{"compound": "Pt2TaS3Se3", "space_group": "P3m1, #156", "system": "V_Pt⁰ (site 2 of 2), 36-atom simulation cell", "method": "optB88-vdW", "density of states within about 0.4 eV of the Fermi energy [states/eV per atom]": 0.317}
{"compound": "Pt3VS4Se4", "space_group": "Pm, #6", "system": "two-dimensional (2D) nanosheet, 2-layer slab", "method": "rVV10", "remark": "doubtful", "electron affinity χ [eV]": 5.36}
{"compound": "Au6PdCoMn", "space_group": "Cm, #8", "method": "MACE-MPA-0 (machine-learned potential)", "atomic volume [Å³ per atom]": 16.8}
{"compound": "Fe3Pt", "system": "(100) film, about 7 Å thick", "method": "PBEsol", "a-axis lattice constant [Å]": 3.659, "b [Å]": 14.84, "mean NN distance [Å]": 2.502, "thickness between the outermost atoms [Å]": 5.594}
{"compound": "Sn4ZnCu3Sr2", "space_group": "P-4m2, #115", "method": "r2SCAN", "a-axis lattice constant [Å]": 4.498, "lattice constant c [Å]": 11.12}
{"compound": "LaKO2", "space_group": "P63/mmc, #194", "system": "V_K⁰, 32-atom simulation cell", "method": "HSE06", "remark": "doubtful: the k-mesh, or the interpolation on it, may be too coarse", "calculated widest DOS gap near the Fermi level E_F [eV]": 4.918}
{"compound": "Sb2SeTe2", "space_group": "C2/m, #12", "system": "two-dimensional (2D) nanosheet, 2-layer slab", "method": "rev-vdW-DF2", "calculated minimum direct band gap [eV]": 0.241, "lab value": "bulk Sb2SeTe2 (alloy, R-3m): band gap = 0.24 eV (300 K, infrared transmission)"}
{"compound": "Fe4CaSb12 skutterudite", "method": "r2SCAN", "a-axis lattice constant [Å]": 9.161, "lab value": "a = 9.162 Å (filled skutterudite)"}
{"compound": "AuEuAs", "space_group": "P63/mmc, #194", "method": "PBEsol+U+SOC", "net magnetization [Bohr magnetons per atom]": 2.32, "lab value": "saturation moment per atom = 2.267 μB (in a saturating field, along c, 2 K, magnetisation isotherm)"}
{"compound": "IrFeHf2", "space_group": "P4/mmm, #123", "system": "Cr_Fe, 1 of 8 replaced", "method": "r2SCAN", "a-axis lattice constant [Å]": 4.539, "lattice constant c [Å]": 3.240, "avg. dopant–NN distance (8 neighbors) [Å]": 2.785, "ΔV/V (per-atom volumes) [%]": -0.023}
{"compound": "Sn4InCu2Au", "space_group": "P-3m1, #164", "system": "(11-20) slab, 10.8-Å-thick slab", "method": "r2SCAN+SOC", "remark": "doubtful: it includes the strain energy of another functional's geometry", "γ_surf [J m-2]": 0.61}
{"compound": "alpha′-FeCo", "system": "Cd_Fe, 1 of 16 replaced", "method": "r2SCAN", "a-axis lattice constant [Å]": 2.855, "avg. dopant–NN distance (8 neighbors) [Å]": 2.570, "ΔV/V (per-atom volumes) [%]": 1.755}
{"compound": "Fe5Al8", "space_group": "I-43m", "system": "Au substituting for Fe (12-fold site), 1 in 10", "method": "HSE06", "remark": "doubtful: it includes the strain energy of another functional's geometry", "substitution energy [eV]": 0.19}
{"compound": "SnIr2U2", "space_group": "P4/mbm, #127", "system": "(100) slab, 11.4-Å-thick slab", "method": "r2SCAN", "remark": "doubtful", "work function [eV]": 3.20}
{"compound": "Ga7P6As", "space_group": "Cm, #8", "system": "Ge_P (site 4 of 6), 1 of 12 replaced", "method": "PET-MAD-S 1.6+D3(BJ) (machine-learned potential)", "substitution energy [eV]": 1.61}
{"compound": "BeZnS2", "space_group": "I-42d", "system": "(110) surface, 3.6 Å film", "method": "MS0", "ionization potential [eV]": 6.85}